First-principles data

DFT (r2SCAN) gives pyrite-type SnN2 a formation energy from the elements of 0.35 eV/atom.

DFT (r2SCAN) predicts that the (001) face of BaLu2O4 (Pnma, No. 62) has a surface energy γ of 1.00 J/m2.

DFT (r2SCAN) gives Zr2N2Te (C2/c, No. 15) a mean atomic volume of 19.1 A^3/atom.

r²SCAN+rVV10 gives La3ScSe (P4/nmm) (no spin) a formation energy from the elements of -0.79 eV/atom.

r²SCAN+U, for its lowest face gives Ba2NiPtO6 (P21/m, No. 11) a surface formation energy per unit area of 0.60 J/m2 and an ionization potential of the surface of 3.83 eV.

DFT (r2SCAN) gives Zr16Te31 (P3m1) a shear modulus of elasticity of 14 GPa and a modulus of elasticity of 34 GPa.

DFT (r2SCAN) predicts that Ac4FeAl3O12 (Im-3m, No. 229) has a mean atomic volume of 11.8 A^3/atom.

When CaO (Fm-3m) is measured, the formation enthalpy is -636 kJ/mol, or -3.3 eV/atom (298 K). r²SCAN+rVV10 predicts that rocksalt CaO (Fm-3m, No. 225) has a formation energy from the elements of -3.29 eV/atom.

hybrid DFT (HSE06) gives the Vac_S[0] defect in Ag2Al2TeS3 (C2, No. 5) a change in total cell magnetization due to one vacancy of 0.00 μ_B.

As measured, Pb0.5Sr0.5TiO3 (alloy) has an optical gap of 3.55 eV (film). hybrid DFT (HSE06) predicts that SrPbTi2O6 (I4mm, No. 107) has a theoretical energy band gap of 3.22 eV.

vdW-DF3-opt2 gives Mg2SbBr4 (R-3m, No. 166) a formation energy from the elements of -1.29 eV/atom.

DFT (r2SCAN) predicts that YMoN3 (C2/c) has a mean atomic volume of 14.9 A^3/atom.

When MgZn3O4 (alloy, P63mc) is measured, the band gap is 3.83 eV (film, optical absorption). DD-r²SCANH with spin-orbit coupling predicts that MgZn3O4 (P63mc, No. 186) has a theoretical energy band gap of 4.35 eV.

r²SCAN+U predicts that Sr3MoO6 (R-3, No. 148) has a mean atomic volume of 15.9 A^3/atom.

r²SCAN+rVV10 gives InSbO2F4 (P21/c, No. 14) a shear modulus of elasticity of 42 GPa and a modulus of elasticity of 100 GPa.

DFT (r2SCAN) gives Ba2AgO3 (Pbcm, No. 57) a net spin moment of 0.00 μB/atom.

r²SCAN+rVV10 gives Ca2Hg5In (Amm2, No. 38) a net spin moment of 0.00 μB/atom.

r²SCAN+rVV10 predicts that In3Te4 (R-3m, No. 166) has a lowest formation energy of an A_B + B_A antisite defect pair of 1.77 eV.

Measurements on Cs2S (Pnma) find a density of 4.15 g/cm³ (pycnometric). HSE06+D3 predicts that Cs2S (P63/mmc, No. 194) has a theoretical minimum direct band gap of 3.15 eV, a theoretical band gap with SOC of 3.00 eV, a volumetric mass density of 3.90 g/cm^3 and an energy above the convex hull of competing phases of 211 meV/atom.

DFT (r2SCAN) gives Ba2CaO3 (P-3m1) a mean atomic volume of 18.6 A^3/atom.

DFT (r2SCAN) gives ScMoN2 (P63/mmc, No. 194) a mean atomic volume of 10.4 A^3/atom.

r²SCAN+rVV10 predicts that KNaF2 (P63/mmc, No. 194) has a net spin moment of 0.00 μB/atom.

DFT (r2SCAN) predicts that Mg2Pd6B (Fm-3m, No. 225) has a volumetric mass density of 8.87 g/cm^3, an energy above the convex hull of competing phases of -114 meV/atom, a cohesive energy of 4.40 eV/atom and a D(E_F) of 0.25 per eV per atom.

DFT (r2SCAN) gives Hf5Pb2B8 (R-3m, No. 166) a mean atomic volume of 13.2 A^3/atom.

DD-r²SCANH with spin-orbit coupling predicts that Ca2CdS3 (P-3m1, No. 164) has a theoretical energy band gap of 4.34 eV.

DFT (r2SCAN) gives the (10-13) face of MgWN2 (P63/mmc, No. 194) a surface energy γ of 2.90 J/m2.

DFT (r2SCAN) predicts that KCaAu2As2 (P-3m1) has a volumetric mass density of 6.87 g/cm^3, an energy above the convex hull of competing phases of 8 meV/atom, a cohesive energy of 3.33 eV/atom and a D(E_F) of 0.25 per eV per atom.

DFT (r2SCAN) predicts that BaY2Sc29S32 (P4/mmm, No. 123) has a volumetric mass density of 3.74 g/cm^3, an energy above the convex hull of competing phases of 54 meV/atom, a cohesive energy of 5.55 eV/atom and a D(E_F) of 0.51 per eV per atom.

PBE0 gives pyrite-type SiO2 (Pa-3) a net spin moment of 0.00 μB/atom.

derived from HSE06, and from the study of doping limits (r²SCAN+rVV10, against HSE06's band edges) gives SrNdSbS4 (Pnma) a separation of the n-type and p-type Fermi-level pinning energies of 0.43 eV.

DFT (r2SCAN) predicts that SrPdIn2 (Cmcm) has a net spin moment of 0.00 μB/atom.

DFT (r2SCAN) predicts that the (20-3) surface of Mg5InRhSn11O30 (Cm) (remark: may be polar) has a surface energy γ of 1.28 J/m2.